First-principles data

[HSE06@PBE] ordered ZnSn0.5Si0.5O3 (space group #146), +3% biaxial strain in the (0001) plane, other dimensions held: calculated band gap = 3.35 eV
[HSE06@PBE] Cs4As3Cl3 (space group Cm), +1% biaxial strain in the (001) plane: calculated band gap = 1.03 eV
[GLLB-SC] wurtzite-derived zinc silicon nitride, +2% biaxial strain in the (010) plane, other dimensions held: calculated band gap = 4.60 eV
[WC] TiF3, sheet: calculated band gap = 0.00 eV
[DFT (PBEsol)] Ca2TiGeN4 (space group #82): calculated band gap = 2.80 eV
[DFT (PBEsol)] CuAu-ordered In0.5Ga0.5P: calculated band gap = 0.91 eV [experiment: In0.5Ga0.5P (phase not stated): band gap = 1.86 eV (lattice-matched to GaAs; varies with ordering)]
[hybrid DFT (HSE06)] ordered InP0.5As0.5 (space group #156): calculated band gap = 0.99 eV
[GFN1-xTB (tight binding)] Ti3SnSe8, two-dimensional crystal, +2% biaxial strain in its plane: calculated band gap = 0.00 eV
[BLYP] lead bromide, two-dimensional crystal, +2.4% biaxial strain in its plane: calculated band gap = 2.65 eV
[GFN1-xTB (tight binding)] Nb2Se3 (space group P21/m), -1.5% biaxial strain in the (001) plane: calculated band gap = 0.00 eV [experiment: unstrained Nb2Se3 (P21/m): band gap = 0 eV (a metal, no gap)]
[DFT (PBEsol)] Li2Mg (space group #227): calculated band gap = 0.00 eV
[DFT (PBEsol)] PdPt2Ni9 (space group P4/mmm): calculated band gap = 0.00 eV
[LAK] IrAl3 (space group #166), -2.4% uniaxial strain along [1-100]: calculated band gap = 0.00 eV
[DFT (LDA)] ordered Hf1.5Zr0.5NbN3 (space group #156), -3% biaxial strain in the (0001) plane, other dimensions held: calculated band gap = 0.00 eV
[DFT (PBE)] Li2TaSbO6 (space group #146), at 9 GPa: calculated band gap = 3.26 eV
[HSE03] beta-lithium sulfate: calculated band gap = 7.87 eV